Computed values

HfPtSe4 in P2/m, +1% biaxial strain in the (100) plane, other dimensions held | r²SCAN+D3(BJ) | mean nearest-neighbour distance 2.571 angstrom | shortest Hf–neighbor distance in the first coordination shell 2.664 angstrom | d_max from Hf to its first coordination shell 2.675 angstrom
Ca3SiS in Imma | PET-OMAD-S+D3(BJ) (machine-learned potential) | bulk elastic modulus 46 GPa
lead zirconate (PbZrO3) in I4/m, on the lattice of PbTiO3 | PBEsol | electron band mass 0.32 mₑ
palladium disulfide (PdS2) in P6_3/mmc | optB86b-vdW (remark: doubtful: it includes the strain energy of another functional's geometry) | formation enthalpy 0.0 eV per atom [experiment: PdS2 (Pbca): formation enthalpy = -81 kJ/mol (298 K, thermochemical tables)]
Ta3Se4S2, sheet, on the lattice of Pt3Se4S2 | PBEsol | density of states within about 0.2 eV of the Fermi energy 0.528 states/eV per atom
anti-Ruddlesden-Popper Ba4Sb2O | RPBE | average volume per atom 38 Å³/atom [experiment: volume = 33.55 Å³/atom (diffraction)]
InGa3N3Sb in Pmm2 | r2SCAN | density of states within about 0.2 eV of the Fermi energy 0.125 states/eV per atom
Hf4CNS2 in P-31m | PBE | formation enthalpy -1.5 eV per atom
HfRuN2 in P-6m2 | PET-OMat-S (machine-learned potential) | average volume per atom 11 Å³/atom
Sn2SO, nanosheet, +1% biaxial strain in its plane | RPBE (remark: doubtful) | VBM depth below vacuum 5.0 eV
CSi3 in P-4m2 | PBEsol | average volume per atom 15 Å³/atom
CoCrO4 in Pnma | revTPSS | maximum site-projected spin moment 0.617 μ_B
ordered Si0.25Ge0.75 in P-4m2, -3% biaxial strain in the (001) plane, other dimensions held | HSE06 | computed E_gap 0.8 eV
ordered Al0.5Ga0.5As in P3m1 | LDA | average volume per atom 22 Å³/atom
copper(II) sulfide (CuS) in Fm-3m | rev-vdW-DF2 | formation enthalpy -0.2 eV per atom [experiment: CuS (covellite, P63/mmc): formation enthalpy = -53.1 kJ/mol (298.15 K)]
PbSi3C3Sn in P3m1, +0.8% biaxial strain in the (0001) plane | optB88-vdW | computed E_gap 0.0 eV
ordered CdSe0.5Te0.5 in P3m1 | Stillinger-Weber (force field) | lowest ω_opt(Γ) (< 0 if imaginary) 62.56 cm-1
YSc6AlN8 in Pmm2, +4.5% shear strain between [001] and [100] | PBE | ΔE vs. the undeformed cell 8.526 meV per atom | τ_shear 5.243 GPa
InGaNAs in R3m, +2.4% biaxial strain in the (0001) plane | PBE | average volume per atom 20 Å³/atom
rock-salt strontium oxide | PBEsol | average volume per atom 17 Å³/atom [experiment: volume = 17.18 Å³/atom (diffraction)]
copper aluminum ditelluride (CuAlTe2) in P3m1 | PET-OMAD-S (machine-learned potential) (remark: without LO-TO splitting) | highest Γ-point phonon frequency 362 cm-1
V3Ti3Al2C4 in P3m1 | TPSS | density of states within about 0.4 eV of the Fermi energy 0.436 states/eV per atom
GeSi2N4 in P2_1/m, +1% uniaxial strain along [010] | PET-OMat-S (machine-learned potential) | average volume per atom 11 Å³/atom
Ni2Pt in Immm | PBEsol | average volume per atom 12 Å³/atom